Comparing methods with experiment: Young's modulus

rock-salt KBr (Fm-3m). Experiment gives 26.9 GPa (cubic, single crystal). Calculations give 20.82 GPa with GGA-PBEsol, 20.2 GPa with HSE06 and 19 GPa with GGA-PBE.

chalcopyrite ZnSnAs2 (I-42d). In the lab it is 98 GPa and 97.7 GPa. Calculations give 89.2 GPa with HSE06, 90 GPa with r²SCAN and 81.67 GPa with GGA-PBEsol.

B1 HfN. Measurements give 420 GPa (ceramic, 298 K, stoichiometric, porosity unknown). Calculations give 394.7 GPa with GGA-PBE, 426 GPa with HSE06 and 419.4 GPa with r²SCAN.

Er2Si2O7 (P21/c). Measurements give 144 GPa (polycrystal, nanoindentation). Calculations give 184 GPa with r2SCAN+rVV10 and 185 GPa with r²SCAN.

AlB2 (P6/mmm). In the lab it is 412 GPa and 500 GPa (single crystal, platelets, tensile, in platelet plane). Calculations give 286 GPa with GGA-PBE, 309 GPa with r²SCAN and 319.1 GPa with LDA.

ZrO2 (P42/nmc). Measurements give 210 GPa (tetragonal, ceramic, Y2O3-stabilised (Y-TZP)) and 200 GPa (TZP ceramic). Calculations give 203.3 GPa with GGA-PBEsol, 108 GPa with SevenNet-0 (machine-learned potential) and 197.2 GPa with PET-OMat-S+D3(BJ) (machine-learned potential).

beta-Mg2Si. Measurements give 120 GPa (antifluorite). Calculations give 119 GPa with r²SCAN, 114.7 GPa with LDA and 118 GPa with PBE0.

312 MAX phase Ti3GeC2. Experiment gives 321 GPa (300 K, resonant ultrasound spectroscopy). Calculations give 342 GPa with PBE0, 351 GPa with LDA and 332 GPa with r²SCAN.

PbTiO3 (P4mm). Experiment gives 81 GPa (298 K). Calculations give 120.7 GPa with GGA-PBEsol.

cubic BaSnO3 (Pm-3m). Measurements give 244 GPa (cubic, ceramic, 298 K, about 95% dense). Calculations give 257.3 GPa with LDA, 254 GPa with PBE0 and 217.9 GPa with GGA-PBE.

tetragonal WSi2 (I4/mmm). Measurements give 438 GPa (tetragonal). Calculations give 482 GPa with r²SCAN, 465.7 GPa with GGA-PBEsol and 506 GPa with PBE0.

Yb2Si2O7 (C2/m). In the lab it is 195 GPa (beta (type C), ceramic, 300 K, nanoindentation) and 168 GPa (β). Calculations give 175 GPa with r²SCAN.

hcp Cd. In the lab it is 49.6 GPa (293 K). Calculations give 65.6 GPa with HSE06, 18.32 GPa with GGA-PBE and 53.74 GPa with GGA-PBEsol.

Gd2O3 (Ia-3). Measurements give 124 GPa (293 K). Calculations give 155 GPa with r²SCAN.

cubic CoO (Fm-3m). Measurements give 186 GPa (cubic, polycrystal, 293 K) and 170 GPa (before the drop near the Néel temperature). Calculations give 181.1 GPa with PET-OMat-S (machine-learned potential), 210 GPa with r2SCAN+U and 185 GPa with r²SCAN.

diopside (CaMgSi2O6) (C2/c). In the lab it is 160.3 GPa (diopside, isotropic mean value for mineral). Calculations give 172 GPa with PBE0, 166 GPa with GGA-PBEsol and 155 GPa with GGA-PBE.